Calculations on ordered Sc0.75Ga0.25N [C2/m] with r²SCAN yield an average electronic part of the relative permittivity of 8.710.

With HSE06@PBE, we obtain for MgO4SnZn [Imma] (under an applied pressure of 6 GPa) a computed energy band gap of 3.52 eV.

With PET-OMat-S (machine-learned potential), we obtain for Ba2NbO6Sn [P4/mmm] (biaxially strained by -0.8% in the (110) plane) an average volume per atom of 14.7 Å³ per atom.

Calculations on HfO6Pb2Zr [I4mm] ((110)-plane biaxial strain: +2%, cell clamped out of plane) with PBEsol yield a computed minimum direct band gap of 2.635 eV.

Calculations on ordered Cd0.75Hg0.25Se [P3m1] with Stillinger-Weber (force field) yield an average volume per atom of 27.8 Å³ per atom.

With PBEsol, we obtain for LiMn4NaS8 [F-43m] ((110)-plane biaxial strain: +1%, cell clamped out of plane) a net magnetic moment μ of 0.72 μB/atom.

With LDA, we obtain for AgTa2 [I4/mcm] (keeping the Ta2Ni lattice) a computed energy band gap of 0.00 eV.

With vdW-DF-cx, we obtain for C5HfWZr3 [R3m] (-1.5% uniaxial strain parallel to [11-20]) a density of states within about 0.2 eV of the Fermi energy of 0.231 states/eV per atom.

With PBE, we obtain for lead metastannate [P4mm] (remark: doubtful) an average volume per atom of 14.2 Å³ per atom. As measured, PbSnO3 (Fd-3m) has a volume of 15.39 Å³/atom (diffraction).

Calculations on orthorhombic perovskite sodium tantalate [Pnma] (under an applied pressure of 6 GPa) with PBEsol (remark: without LO-TO splitting) yield a top zone-centre optical mode of 960 1/cm.

With LDA, we obtain for cubic perovskite GeI3Tl a Hill-averaged shear modulus GH of 13.64 GPa, an E_VRH of 34.96 GPa, an elastic stiffness constant C11 of 62.53 GPa, an elastic stiffness constant C12 of 8.71 GPa and an elastic stiffness constant C44 of 8.34 GPa.

Calculations on ordered Hf0.6Zr0.4N [Immm] with PBEsol yield a longest Hf bond length in the first coordination shell of 2.265 Å.

With LDA (VWN), we obtain for NaCl-type gadolinium phosphide a density of states within about 0.2 eV of the Fermi energy of 0.113 states/eV per atom, a spin polarization P close to the Fermi level of 32.82 % and a highest spin moment of any atom of 6.937 μB.

With PBE+D3(BJ), we obtain for P2PbSi [R3m] an average volume per atom of 25.4 Å³ per atom.

With r²SCAN, we obtain for bismuth niobate [P-1] a minimum optical phonon frequency ω_min at the Γ point (imaginary modes negative) of 48.43 1/cm, an average electronic part of the relative permittivity of 5.740 and a direction-averaged n(0) of 2.396.

With PBEsol, we obtain for M'-type gadolinium tantalate (biaxially strained by +3% in the (001) plane) a net magnetic moment μ of 1.17 μB/atom. Experimentally, unstrained GdTaO4 (C2/c) has a saturation moment per atom of 1.147 μB (powder, saturating magnetisation at 2 K and 9 T).